compound; space group; case; theory; cell volume per atom [Å³/atom]; experimental value
AgZn2BO4; #31; -; r2SCAN; 10.5; -
AgCd2AlS4; #121; -; r2SCAN+rVV10; 22.9; -
Ta4W; I4/m; -; r2SCAN; 17.6; -
alpha-aluminium trifluoride; #167; -; r2SCAN+rVV10; 10.4; volume 10.90 Å³/atom (diffraction)
Cd5OS4; #119; -; r2SCAN+D4; 22.9; -
La4AsTe7; #115; -; r2SCAN; 31.4; -
Ba2YInSe5; #36; -; r2SCANh; 30.4; volume 29.37 Å³/atom (153 K, diffraction)
Cd2Ga2Se5; #4; -; r2SCAN+rVV10; 25.7; -
Lu2PtN2; I4/mmm; -; r2SCAN; 14.1; -
Pb9TiO11; #75; -; HSE06+D3; 17.6; -
FeAl2B2; #127; -; r2SCAN; 9.5; -
KAuS; Cmcm; -; r2SCAN+rVV10; 26.3; volume 26.89 Å³/atom (diffraction)
AlB2-type TaB2; P6/mmm; -; PBEsol; 9.0; volume 8.93 Å³/atom (diffraction)
AuAlTeS; #9; -; r2SCAN+rVV10; 25.1; -
Lu2NiIn2Sn4; #65; -; r2SCAN; 23.2; -
Al2V4O9; C2/c; -; r2SCAN+U; 9.6; -
SrBe2N2; #140; -; HSE06; 11.8; volume 11.93 Å³/atom (diffraction)
double perovskite tricalcium tungstate; -; -; r2SCAN+rVV10; 12.7; volume 12.91 Å³/atom (diffraction)
CsDyW2O8; #13; -; r2SCAN+rVV10; 15.8; -
RbUO3; #221; -; r2SCAN; 16.3; volume 16.15 Å³/atom (diffraction)
HfTi7Nb8C16; P-1; -; r2SCAN; 10.9; -
Li2Si2O5; Ccc2; no spin; r2SCAN; 11.3; Li2Si2O5 (Ccc2): volume 11.23 Å³/atom (293 K, diffraction)
Ni7CoTa16O48; #12; -; r2SCAN+U; 11.3; -
SrIn4; #139; -; r2SCAN+rVV10; 28.6; -